Computed values

| Compound | Symmetry | System | Functional | Result | measured |
|---|---|---|---|---|---|
| LaAlO3 | Imma | Bi substituting for La, 1 in 8 | GGA-PBEsol | lattice constant a 5.337 Å; lattice constant b 7.534 Å; lattice constant c 5.365 Å; mean distance from the doped site to its 12 nearest neighbours 2.680 Å; change in volume per atom -0.024 % | - |
| Ga<sub>2</sub>Al<sub>3</sub>As<sub>5</sub> | R3m, no. 160 | - | GGA-PBE | lattice constant a 4.059 Å; lattice constant c 49.67 Å; density 4.182 g/cm³; mean distance to the nearest neighbour 2.483 Å; shortest distance between two atoms 2.481 Å | - |
| SnSi11 | Cm | Ga substituting for Si (site 1 of 11), 9.09% Ga | r²SCAN | lattice constant a 20.53 Å; lattice constant b 3.852 Å; lattice constant c 6.860 Å; mean distance from the doped site to its 4 nearest neighbours 2.430 Å; change in volume per atom 1.062 % | - |
| Cd<sub>4</sub>Te<sub>3</sub>Se | P-43m, no. 215 | antimony-for-tellurium substitution (Sb<sub>Te</sub>), site fraction 1/12 | GGA-PBE | lattice constant a 6.511 Å; mean distance from the doped site to its 4 nearest neighbours 2.787 Å; change in volume per atom -0.152 % | - |
| HfSnS<sub>3</sub>Se | P3m1, no. 156 | - | PBE+D3(BJ) | lattice constant a 3.662 Å; lattice constant c 11.70 Å | - |
| tungsten phosphide (WP) | P-6m2, no. 187 | - | r²SCAN | lattice constant a 3.236 Å; lattice constant c 3.193 Å | - |
| Ge5C3 | Cm | - | GGA-PBEsol | lattice constant a 10.92 Å; lattice constant b 3.364 Å; lattice constant c 6.320 Å; β of the conventional cell 97.38 ° | - |
| Hf<sub>2</sub>ZrSe<sub>6</sub> | C2/m, no. 12 | - | PBE+D3(BJ) | lattice constant a 13.73 Å; lattice constant b 3.726 Å; lattice constant c 8.851 Å; density 7.012 g/cm³; mean distance to the nearest neighbour 2.667 Å; β of the conventional cell 105.3 ° | - |
| In<sub>3</sub>GaTe<sub>4</sub> | P3m1, no. 156 | - | r2SCAN+D3(BJ) | lattice constant a 4.253 Å; lattice constant c 17.60 Å | - |
| ScCrC<sub>2</sub> | P6<sub>3</sub>/mmc, no. 194 | nitrogen-for-carbon substitution (N<sub>C</sub>), site fraction 1/16 | GGA-PBEsol | lattice constant a 3.218 Å; lattice constant c 8.940 Å; mean distance from the doped site to its nearest neighbour 1.508 Å; change in volume per atom -0.308 % | - |
| D03 Cu<sub>3</sub>Al | - | - | GGA-PBE | lattice constant a 5.857 Å; density 7.196 g/cm³; mean distance to the nearest neighbour 2.536 Å; mean distance from Cu to its 8 nearest neighbours 2.536 Å | a = 5.832 Å (Fe3Al type (D0_3)) |
| FeB-type hafnium monosilicide | - | - | GGA-PBEsol | lattice constant a 6.838 Å; lattice constant b 3.766 Å; lattice constant c 5.212 Å; density 10.22 g/cm³; mean distance to the nearest neighbour 2.573 Å; shortest distance between two atoms 2.455 Å | a = 6.889, b = 3.772, c = 5.223 Å (diffraction, on the paper's own axes), density = 10.28 g/cm³ (X-ray) |